Zr4P3Te2 in R-3m
functional: GGA-PBEsol
atomic volume: 21.5 Å³ per atom

SnB4O7 in P21212
functional: r2SCAN+rVV10
atomic volume: 9.8 Å³ per atom

SnAgF7 in Cm
functional: r²SCAN
atomic volume: 15.6 Å³ per atom

PtTl2SiSe4 in I4/mcm
functional: r2SCAN+rVV10
atomic volume: 25.7 Å³ per atom

BiHgNa in F-43m
functional: r²SCAN
atomic volume: 29.0 Å³ per atom

KAsS2 in Cc
functional: r2SCAN+rVV10
atomic volume: 30.7 Å³ per atom

HfTiMo in Imma
functional: r²SCAN
atomic volume: 18.1 Å³ per atom

LiBO2 in R-3c
functional: r²SCAN
atomic volume: 9.0 Å³ per atom
measured: LiBO2 (P21/c): volume 9.26 Å³/atom (diffraction)

BaSn2Ge in Cmcm
functional: r²SCAN
atomic volume: 30.1 Å³ per atom

cubic Na3SbS4
functional: r2SCAN+rVV10
atomic volume: 22.5 Å³ per atom
measured: Na3SbS4 (P-421c): volume 23.39 Å³/atom (diffraction)

Cd5Te4Cl2 in R3m
functional: r2SCAN+rVV10
atomic volume: 33.5 Å³ per atom

PuMgO4 in Cmmm
functional: r²SCAN
atomic volume: 12.3 Å³ per atom

ZrNb5 in P4/mmm
functional: r²SCAN
atomic volume: 18.9 Å³ per atom

SnTiBa2O6 in Fm-3m
functional: r2SCANh
atomic volume: 13.3 Å³ per atom

ordered K3.5Li1.5Au in Amm2
functional: r²SCAN
atomic volume: 50.2 Å³ per atom

RhLi4H4 in I4/m
functional: r²SCAN
atomic volume: 8.8 Å³ per atom
measured: volume 9.18 Å³/atom (diffraction)

Y2O4 in C2/m
functional: r2SCAN+rVV10
atomic volume: 12.7 Å³ per atom
measured: Y2O4 (P21/c): volume 17.16 Å³/atom (diffraction)

TiP2 in Pnma
functional: GGA-PBEsol
atomic volume: 13.7 Å³ per atom

BeAuC2N3 in Pmmn
functional: r2SCAN+rVV10
atomic volume: 14.0 Å³ per atom

AlLuF6 in R-3
functional: r²SCAN
atomic volume: 14.1 Å³ per atom

GaO2H in P21/m
functional: r2SCAN+rVV10
atomic volume: 8.7 Å³ per atom
measured: GaO2H (Pnma): volume 8.19 Å³/atom (diffraction)

rock-salt LuN
functional: r²SCAN
atomic volume: 13.3 Å³ per atom
measured: volume 13.53 Å³/atom (diffraction)

PtOs2B in P-3m1
functional: r²SCAN
atomic volume: 12.6 Å³ per atom

Ba3AsI3 in Pm-3m
functional: r2SCAN+rVV10
atomic volume: 45.8 Å³ per atom